Calculated properties

Crystal  Symmetry  System  Theory  Remark  Result  experiment
GeO<sub>8</sub>SiSn<sub>2</sub>  Cmmm  neutral vacant Sn site, vs. pure elements, 24 atoms/cell  PBE  doubtful  defect formation energy 9.17 eV  -
Ni<sub>4</sub>Pt  C2/m  -  PBEsol  -  net moment 0.59 μB per atom  -
KSb<sub>2</sub>  C2/m  Sr-on-K substitution, 25% Sr doping  PBE  -  calculated gap between filled and empty levels 0.000 eV  -
CdCl<sub>2</sub>  R-3m  2D form, thickness 1 layer  r2SCAN  doubtful: it includes the strain energy of another functional's geometry  energy of formation -1.33 eV per atom  -
AuCu<sub>4</sub>Y  F-43m  neutral vacant Y site, calculated in a cell of 24 atoms  PBE  -  density of states within about 0.4 eV of the Fermi level 0.468 states/eV per atom  -
α-quartz SiO2  P3221  (0001) surface, 5.5 Å film  PBEsol  -  mean distance to the nearest neighbour 1.578 Å; distance between the film's outermost nuclei 4.477 Å; shortest distance between two atoms 1.525 Å  -
SSeZn<sub>2</sub>  P3m1  (11-20) surface, d<sub>slab</sub> = 5.8 Å  PBEsol  -  ionization potential 6.07 eV  -
beta-GaSe  P63/mmc  C substituting for Ga, 1 in 16  r2SCAN+D3(BJ)  doubtful: the moment doesn't fit the electron count, so bands are partly filled on this k-mesh  net spin moment of the cell 0.556 μB; largest spin moment on one atom 0.118 μB  -
B6P  R-3m  C substituting for P, 1 in 4  r2SCAN  doubtful: the moment doesn't fit the electron count, so bands are partly filled on this k-mesh  net spin moment of the cell 0.624 μB; largest spin moment on one atom 0.032 μB  -
CsAlMo2O8  P-3m1  neutral O vacancy (4-fold site), 36-atom cell, from the pure elements  r2SCAN  doubtful: it includes the strain energy of another functional's geometry  defect formation energy 4.80 eV  -
In4AlGaN6  Cm  -  r2SCAN+rVV10  -  mean electron mass 0.10 electron masses  -
SnO2  P-3m1  sheet, 1 layer  HSE06@PBE  -  calculated band gap 4.17 eV  bulk SnO2 (rutile, P42/mnm): band gap 3.7 eV
CHf<sub>2</sub>Sn MAX phase  P6<sub>3</sub>/mmc  neutral Sn antisite on the Hf site, vs. pure elements, 32 atoms/cell  PBEsol  -  defect formation energy 4.38 eV  -
SiGe4C  Cm  -  PET-OMat-S (machine-learned potential)  -  shear modulus (Hill average) 34.04 GPa; Young's modulus (Hill average) 86.31 GPa; highest zone-centre vibration of the computed cell 769.2 cm⁻¹; Poisson's ratio (Hill average) 0.268; longitudinal speed of sound in a polycrystal 4.786 km/s; transverse speed of sound in a polycrystal 2.695 km/s  -
NaPSn  P6<sub>3</sub>mc  (11-20) surface, d<sub>slab</sub> = 9.8 Å  r2SCAN  -  calculated band gap 0.34 eV  bulk NaPSn (P63mc): band gap 0.95 eV (powder, diffuse reflectance)
layered LiCoO2  -  -  PBE  -  calculated widest gap near the Fermi level 1.141 eV; calculated gap between filled and empty levels 1.141 eV  -
anti-CdCl2-type Cs<sub>2</sub>O  R-3m  (11-20) surface, d<sub>slab</sub> = 10.3 Å  HSEsol  -  electron affinity 1.08 eV  Cs2O (R-3m): electron affinity 0.6 eV
BC<sub>5</sub>Hf<sub>3</sub>Ta<sub>3</sub>  Cm  Ti-on-Ta substitution (next to 1 B and 5 C), 11.1% Ti doping  PBEsol  -  lattice constant a 13.96 Å; lattice constant b 3.202 Å; lattice constant c 6.424 Å; mean distance from the doped site to its 6 nearest neighbours 2.233 Å; change in volume per atom -0.347 %  -
Be<sub>3</sub>MgO<sub>4</sub>  P3m1  (11-20) surface, d<sub>slab</sub> = 7.2 Å  SevenNet-l3i5 (machine-learned potential)  -  surface energy 0.54 J/m²  -
Si3Ge3N8  C2  -  PBEsol  -  density 4.711 g/cm³; mean distance to the nearest neighbour 1.763 Å; lattice constant a 9.366 Å; lattice constant b 6.640 Å; lattice constant c 6.576 Å; β of the conventional cell 134.4 °  -
Al<sub>3</sub>Ga<sub>2</sub>N<sub>6</sub>Sc  C2/m  (010) surface, d<sub>slab</sub> = 4.5 Å  RPBE  -  work function 4.50 eV  -
FeOCl-type ClHfN  -  2D form, thickness of 2 layers  PET-OMat-S+D3(BJ) (machine-learned potential)  -  cleavage energy 0.26 J/m²  -
rhombohedral F<sub>3</sub>Sc  R-3c  -  PBEsol  -  calculated band gap 6.27 eV  -
CHfNZr  R3m  -  PBEsol  -  density of states within about 0.4 eV of the Fermi level 0.255 states/eV per atom  -
SbSe<sub>2</sub>Te<sub>2</sub>V  -  2D form  HSE06  -  largest spin moment on one atom 1.721 μB  -
Co<sub>2</sub>FeSi  Fm-3m  -  PBE  -  mean Fermi velocity 2.783 10⁵ m/s; largest spin moment on one atom 2.712 μB  ordered moment 2.6 μB (L2_1 full Heusler, for Fe, 300 K, XMCD at L2)
rutile TiO2  P42/mnm  (100) surface, 6.9 Å film  PW91  -  ionization potential 7.86 eV  TiO2 (P42/mnm): ionisation energy 7.57 eV (single crystal, (001) face, UPS work function plus XPS valence-band edge)
HfS<sub>8</sub>Zr<sub>3</sub>  P1  neutral vacant Zr site (site 1 of 3), calculated in a cell of 24 atoms  r2SCAN  -  largest spin moment on one atom 0.443 μB  -
Be<sub>2</sub>SeTe  Cm  -  PET-OMat-S (machine-learned potential)  -  energy of mixing from BeSe and BeTe in the F-43m structure 27.06 meV/atom  -
N<sub>2</sub>TaW  P-6m2  (11-20) surface, d<sub>slab</sub> = 4.3 Å  rev-vdW-DF2  -  density of states within about 0.2 eV of the Fermi level 0.808 states/eV per atom  -
CaO<sub>6</sub>SnSrTi  Pmmm  -  r2SCAN  -  density 5.187 g/cm³; mean distance to the nearest neighbour 2.124 Å; lattice constant a 3.977 Å; lattice constant b 5.598 Å; lattice constant c 5.611 Å; mean distance from Sr to its 12 nearest neighbours 2.814 Å  -
BaPbNb2O6  P4/mmm  neutral O vacancy (site 2 of 2), 30-atom cell, from the pure elements  PBE  -  defect formation energy 4.80 eV  -